Calculated properties

With r²SCAN, we obtain for rutile-type ZrO$_{2}$ in P4$_{2}$/mnm (+3% biaxial strain in the (001) plane) (remark: without LO-TO splitting) a highest phonon wavenumber at q = 0 (without LO–TO splitting) of 728 cm-1. As measured, unstrained ZrO2 (monoclinic, P21/c) has a highest zone-centre phonon of 753 cm⁻¹ (powder, Raman spectroscopy).